DFT results

crystal, space group, system, experimental value, method, remark, result
CrPdGe, Pnma, -, -, DFT-PBE, -, maximum atom-resolved spin moment 3.190 μ_B
LiRuIn₂, Fm3̄m, +1.5% biaxial strain in the (110) plane, -, DFT-PBEsol, -, softest optical mode frequency at q = 0 (negative if unstable) 136.2 cm⁻¹
Hf3ZrO8, P-42m, "-3% uniaxial strain along [001], other dimensions held", -, DFT (LDA), doubtful, hole conductivity effective mass (directional harmonic mean) 1.647 m_0
magnesium sulfide, F4̄3m, -, MgS (Fm-3m): volume = 17.61 Å³/atom (diffraction), PBE+D3, -, volume per atom 23.0 Å^3/atom
Cu2MgHfSe4, P-3m1, -, -, MACE-MPA-0 (machine-learned potential), -, VRH shear modulus G 10.37 GPa; VRH Young's modulus 29.14 GPa; elastic tensor component C11 54.77 GPa; elastic tensor component C12 31.37 GPa; elastic tensor component C13 44.69 GPa; elastic tensor component C33 185.7 GPa
B1 zirconium nitride, -, +0.8% biaxial strain in the (001) plane, -, DFT-PBEsol, -, density of states within about 0.2 eV of the Fermi energy 0.333 states/eV per atom; mean magnitude of the group velocity on the Fermi surface 10.14 10⁵ m/s; elastic strain energy 3.046 meV atom⁻¹; direction-averaged in-plane stress σip (positive for tension) 5.000 GPa
HfTiGe₂, R3̄m, -, -, PET-OMAD-S (machine-learned potential), -, bulk modulus B0 115 GPa
ScIn₂GaO₆, R3, -1.2% biaxial strain in the (0001) plane, -, DFT-PBE, -, volume per atom 11.9 Å^3/atom
selenium, Pmma, +2.4% biaxial strain in the (100) plane, -, vdW-DF2, -, density of states within about 0.2 eV of the Fermi energy 0.689 states/eV per atom; elastic strain energy 5.981 meV atom⁻¹; direction-averaged in-plane stress σip (positive for tension) 1.505 GPa
SiO2, Pna21, -1.5% biaxial strain in the (001) plane, -, DFT-PBE, -, elastic strain energy 1.245 meV atom⁻¹; direction-averaged in-plane stress σip (positive for tension) -0.778 GPa
PbSrHf₂O₆, P4/mmm, -, -, revPBE, doubtful: it includes the strain energy of another functional's geometry, formation energy per atom -2.81 eV atom⁻¹
CuInSn, I4mm, -, -, rev-vdW-DF2, -, formation energy per atom 0.10 eV atom⁻¹
AgScTe₂, P4/mmm, at 1 GPa, -, MS2, doubtful: it includes the strain energy of another functional's geometry, ΔH relative to P4̄m2 -94.76 meV atom⁻¹
W3ReSe8, P-6m2, at 1.5 GPa, -, DFT (LDA), "doubtful: the average over energy may be far from the value at the Fermi level itself, and can even change the other way", density of states within about 0.4 eV of the Fermi energy 0.241 states/eV per atom
Al₂Ru, Fm3̄m, -, "Al2Ru (orthorhombic TiSi2 type, Fddd): Debye temperature = 520 K (ceramic, from elastic constants, ultrasonic pulse echo)", DFT-PBEsol, -, elastic tensor component C44 41.28 GPa; Voigt-Reuss-Hill Poisson ratio ν_VRH 0.358; polycrystalline P-wave velocity 6.037 km/s; isotropic aggregate VS 2.837 km/s; θD from elastic constants 373.9 K
In₂Co₃Ni₃C₂, P4̄m2, -, -, PET-OMat-S (machine-learned potential), -, elastic tensor component C44 50.00 GPa
Ta₂Cr₃CN₄, Amm2, -, -, DFT-PBEsol, -, formation energy per atom -0.72 eV atom⁻¹
NiWO4, P2/c, +0.75% biaxial strain in the (001) plane, -, PET-OMat-S (machine-learned potential), -, elastic strain energy 1.048 meV atom⁻¹; direction-averaged in-plane stress σip (positive for tension) 1.946 GPa
BaCaMg₄P₄, P2/m, -, -, HSE06@PBE, -, calculated band gap Eg 1.97 eV
Mo₃InSe₃, P6₃/m, -2% biaxial strain in the (0001) plane, -, DFT-PBEsol, -, volume per atom 20.4 Å^3/atom
ScAlN₂, I4₁/amd, +0.8% biaxial strain in the (001) plane, -, DFT-PBEsol, -, elastic strain energy 1.346 meV atom⁻¹; direction-averaged in-plane stress σip (positive for tension) 3.159 GPa
SbBP2, P-4m2, -, -, DFT (LDA), -, formation energy per atom 0.15 eV atom⁻¹
GaScO₃, R3c, -, -, PET-OMAD-S (machine-learned potential), -, volume per atom 10.6 Å^3/atom
BaAg₂S₂, P3̄m1, -, -, DFT-PBE, -, formation energy per atom -0.89 eV atom⁻¹